DFT results

Compound & Space group & Case & Method & Remark & Result & experimental value \\
\hline
Sn2Cu3Co3 & #25 & - & SevenNet-0 (machine-learned potential) & without LO-TO splitting & highest optical phonon frequency at Γ 218 cm^-1 & - \\
HfSe2 & #164 & pressurized to 2 GPa & r2SCAN+rVV10 & - & calculated bandgap 0.3 eV & HfSe2 (P-3m1) at ambient pressure: band gap = 1.1 eV \\
Co11Rh & #25 & +1.5% (100) biaxial strain & DFT-PBEsol & - & V/N 11 Å³/atom & - \\
SnAl2PbO6 & #123 & - & DFT-PBE & without LO-TO splitting & highest optical phonon frequency at Γ 797 cm^-1 & - \\
SnSiO4 & #3 & -2% [010] uniaxial strain & PBEsol+D3 & - & calculated bandgap 2.1 eV & - \\
Hf2SSe3 & - & sheet & DFT-r2SCAN & - & hole conductivity effective mass (directional harmonic mean) 0.216 m₀ & - \\
NbTa2TiC4 & #12 & - & revTPSS & doubtful: it includes the strain energy of another functional's geometry & E_f -0.8 eV atom⁻¹ & - \\
As & - & sheet & MS2 & doubtful: it relaxed to a cell whose proportions differ from the given one's by over 8% & electron affinity (EA) 3.7 eV & - \\
WSn2O5 & #12 & - & DFT-PBE & - & electron band mass 0.83 m₀ & - \\
Ag2Mg & #71 & - & DFT (LDA) & - & min. optical phonon freq. at Γ (imag. as negative) 112.8 cm^-1 & - \\
Ba6CN2Te & P-6m2 & - & DFT-PBE & - & E_f -0.2 eV atom⁻¹ & - \\
InB4P5 & Cm & - & PET-OMat-S (machine-learned potential) & - & min. optical phonon freq. at Γ (imag. as negative) 87.32 cm^-1 & - \\
TaOTe & Pmn21 & - & DFT-PBEsol & - & electronic density of states near the Fermi level (within about 0.2 eV) 0.605 states/eV per atom & - \\
PdCo3Fe4 & #229 & +3.6% shear deformation between [001] and [110] & MACE-MPA-0 (machine-learned potential) & - & strain energy 6.913 meV per atom; τ 5.001 GPa & - \\
ZnCdO2 & #115 & - & DFT (LDA) & - & V/N 13 Å³/atom & - \\
ScAgF4 & #166 & - & SevenNet-l3i5 (machine-learned potential) & - & E_f -2.9 eV atom⁻¹ & - \\
Al4HfZrC5 & R3m & +2% biaxial strain in the (0001) plane & DFT-r2SCAN & - & ε_zz (z normal to the (0001) plane) -0.768 % & - \\
t-ZrO2 & - & - & PBE0 & - & calculated bandgap 6.5 eV & band gap = 5.8 eV (tetragonal) \\
NiCoMo2Si2 & #166 & - & DFT-PBEsol & - & V/N 14 Å³/atom & - \\
body-centered cubic W & - & - & PET-OMAD-S (machine-learned potential) & - & polycrystalline shear modulus in the Voigt-Reuss-Hill approximation 118.9 GPa; VRH-averaged elastic modulus E 314.4 GPa; C11 439.1 GPa; C12 222.5 GPa; C44 126.6 GPa & shear modulus = 152 GPa (single crystal, same in all directions), Young's modulus = 415 GPa (polycrystal, annealed, 99.5 wt% W), C11 = 501 GPa (cubic, single crystal, 293 K), C12 = 204.37 GPa (cubic, single crystal, 297 K), C44 = 161 GPa (bcc, single crystal, 298 K) \\
CuLiCl2 & #123 & - & DFT-PBEsol & - & density 3.702 g/cm3; average distance from each atom to its closest neighbor 2.737 Å; length of lattice vector a 3.157 Å; c lattice constant 6.362 Å; mean distance between the copper site and the 8 closest atoms 2.732 Å & - \\
Al3InO6 & #8 & +2.4% equibiaxial strain in (010), other strain components zero & DFT-r2SCAN & - & average distance from each atom to its closest neighbor 1.837 Å; shortest bond length from O to its first coordination sphere 1.759 Å; maximum distance from O to its first-shell neighbors 2.206 Å & - \\
SnO2 & #180 & - & PBE+D3 & - & V/N 23 Å³/atom & SnO2 (P42/mnm): volume = 11.91 Å³/atom (diffraction) \\
Ga3In5O12 & #1 & +2% (001) biaxial strain & DFT-PBE & - & maximum distance from In to its first-shell neighbors 2.356 Å; ε_zz (z normal to the (001) plane) -2.041 % & - \\
CsTi3VO9 & Pmn21 & - & PBE+U & - & maximum atom-resolved spin moment 0.000 μB & - \\
CdMgF4 & #65 & -1.5% (010) biaxial strain & DFT (LDA) & - & strain energy 5.037 meV per atom; mean in-plane stress σ_∥ (positive = tensile) -4.412 GPa & - \\
SiSe2 & #72 & -3.6% [001] uniaxial strain & PBE+D3(BJ) & - & calculated bandgap 1.4 eV & unstrained SiSe2 (phase not stated): band gap = 2.4 eV \\
WS2 & #136 & - & DFT (LDA) & - & electronic density of states near the Fermi level (within about 0.2 eV) 0.537 states/eV per atom & - \\
21R-SiC & - & -0.8% (0001) biaxial strain & Tersoff (force field) & - & strain energy 2.488 meV per atom; mean in-plane stress σ_∥ (positive = tensile) -4.886 GPa & - \\
GaAs & P63/mmc & - & GFN1-xTB (tight binding) & - & polycrystalline shear modulus in the Voigt-Reuss-Hill approximation 15.26 GPa; VRH-averaged elastic modulus E 42.47 GPa; energy relative to wurtzite 251.5 meV per atom & GaAs (F-43m): Young's modulus = 117 GPa; GaAs (phase not stated): shear modulus = 46.6 GPa (isotropic average) \\
NbTiO4 & #119 & +0.8% [110] uniaxial strain & DFT-PBEsol & - & electronic density of states near the Fermi level (within about 0.2 eV) 0.628 states/eV per atom; spin polarization near the Fermi level 49.71 %; maximum atom-resolved spin moment 0.342 μB; strain energy 0.315 meV per atom; uniaxial stress (tension positive) 1.040 GPa & - \\
SnGeTe2 & #166 & - & MS2 & doubtful: the gap is so narrow that the bands may be crossed or inverted & calculated bandgap 0.1 eV & - \\